First-principles data

Within LAK, TaVMo₂P₄ in Pmm2, orthorhombic (remark: doubtful: it includes the strain energy of another functional's geometry) is found to have an enthalpy of formation of -0.7 eV atom⁻¹.

Within PBE, clinopyroxene NaTiSi₂O₆ (+1.5% axial strain along [100] at fixed cross-section) is found to have a net spin moment of 0.1 Bohr magnetons per atom.

Within RPBE, VCo₂NiSi₂ in Pmn2₁, orthorhombic (remark: doubtful: it includes the strain energy of another functional's geometry) is found to have an enthalpy of formation of -0.4 eV atom⁻¹.

α-TeO₂ was studied in PBE (remark: without LO-TO splitting), where its highest Γ-point phonon frequency equals 727 cm-1. Measurements on it find a highest zone-centre phonon of 786 cm⁻¹ (at 85 K, by Raman scattering, on a single crystal).

Within HSE03, a sheet of HfZrBi2ICl is found to have a calculated band gap Eg of 0.0 eV.

K₃TaO₈ in I-42m, tetragonal was studied in PBE0@PBE, where its calculated direct band gap equals 6.484 eV.

ordered Mg₀.₅Zn₀.₅Se in P3m1, trigonal was studied in PBE, where its enthalpy of formation equals -1.0 eV atom⁻¹.

Li₂PCl₅ in I4/m, tetragonal was studied in SevenNet-l3i5 (machine-learned potential) (remark: without LO-TO splitting), where its highest Γ-point phonon frequency equals 497 cm-1.

Within PBEsol, CaZrPd2Pb in Cmmm (at 2 GPa) is found to have a lattice parameter a of 10.52 Å, a cell parameter along the b axis of 10.98 Å, a length of lattice vector c of 3.493 Å, a calculated density of 9.073 g/cm³, an average nearest-neighbor distance of 2.782 Å and a minimum first-shell distance around Pb of 2.989 Å.

K₂NaScF₆ in P4/mmm, tetragonal ((110) in-plane biaxial strain of +1.6%) was studied in PET-OMat-S (machine-learned potential), where its mean atomic volume equals 16 A^3/atom. Experiment gives unstrained K2NaScF6 (Fm-3m) a volume of 15.20 Å³/atom (diffraction).

PbSiP₂ in R3m, rhombohedral ((0001) in-plane biaxial strain of -1.6%) was studied in optB88-vdW, where its energy relative to the unstrained structure equals 5.289 meV per atom and its average in-plane stress (tensile positive) equals -2.005 GPa.

Within PBE, cubic SnTiO₃ is found to have a mean atomic volume of 12 A^3/atom.

Within GFN1-xTB (tight binding), GeSi3C4 in P3m1 (+1.5% uniaxial strain along [0001]) is found to have an electron effective mass of 0.60 m_e.

Within rSCAN, GeCSi₆ in Cm, monoclinic ((100) in-plane biaxial strain of -2.4%) is found to have a calculated band gap Eg of 0.0 eV.

Within HSE06@PBE, Sn₅ZnO₆ in Pm, monoclinic is found to have a calculated band gap Eg of 1.1 eV.

Within SevenNet-0 (machine-learned potential), ordered AlAs₀.₂₅Sb₀.₇₅ in R3m, rhombohedral is found to have a mean atomic volume of 28 A^3/atom.